Simulation summary

compound, symmetry, case, functional, volume per atom [A^3/atom], experimental value
fcc Cu, -, +1% biaxial strain parallel to (110), GFN1-xTB (tight binding), 14, unstrained Cu (Fm-3m): volume = 11.81 Å³/atom (diffraction)
SrAg6F8, R-3, +1.5% uniaxial strain along [1-100], r2SCAN, 16, -